PET-OMat-S (machine-learned potential) run on AlInN2 (R-3m), +0.75% uniaxial strain along [0001] finished: volume per atom = 11 Å³/atom
PET-OMat-S (machine-learned potential) run on TaW2CN2 (P3m1, trigonal) finished: B0 = 350 GPa
PBE run on CsAuCuCl3 (Ama2) finished: ΔHf = -0.9 eV/atom
PBE run on CsW2N6 (Fd-3m, cubic), at p = 7.5 GPa finished: unit-cell parameter a = 10.45 Å, density ρ = 6.802 g cm⁻³, mean distance to the closest neighbouring atom = 2.103 Å
PBEsol run on cristobalite-type GeO2 (P41212, tetragonal) (remark: doubtful) finished: volume per atom = 15 Å³/atom [observed: GeO2 (P42/mnm): volume = 9.26 Å³/atom (diffraction)]
PBEsol run on ordered Ta0.6Nb0.4P (Cm, monoclinic) finished: volume per atom = 15 Å³/atom
PBEsol run on Sc2Hf3C4O (R3m, rhombohedral) finished: ΔHf = -1.3 eV/atom
GW (G0W0@PBE) run on antiperovskite Ca3SbN finished: calculated minimum direct band gap = 0.826 eV
HSE06 run on HfVN2 (P-6m2, hexagonal) finished: calculated electronic band gap = 0.0 eV
GW (G0W0@PBEsol) run on 2H-GaP, (10-10) in-plane biaxial strain of +2% finished: calculated electronic band gap = 1.8 eV [observed: GaP (P63mc): band gap = 2.19 eV (nanostructure, film, 10 K, photoluminescence excitation)]
PBEsol run on In2GaAlAs4 (Pm, monoclinic) finished: volume per atom = 25 Å³/atom
PET-OMat-S (machine-learned potential) run on YBaCuCrO5 (P4mm, tetragonal) finished: volume per atom = 13 Å³/atom